DFT results

Q: What does HSE06@PBE give for ordered In₀.₅Ga₀.₂₅Al₀.₂₅N (space group P3m1)?
A: The calculated Eg is 1.53 eV.

In experiments on (In0.25Ga0.75)2O3 (alloy), the band gap is 4.55 eV (PLD film).
Task: estimate the DFT-LDA result for InGa3O6 (space group R3).
Answer: calculated Eg 1.75 eV

In experiments on GaS (2H hexagonal, P63/mmc), the band gap is 2.7 eV (few layers, 5 layers, spectroscopic imaging ellipsometry).
Q: What does PBE+D4 give for a sheet of GaS (space group P-6m2) (4 layers)?
A: The calculated Eg is 1.74 eV.

Task: estimate the DFT (PBEsol) result for a (112̄0)-oriented surface of AlBN₂ (space group P3m1) (7.1 Å film).
Answer: calculated Eg 2.45 eV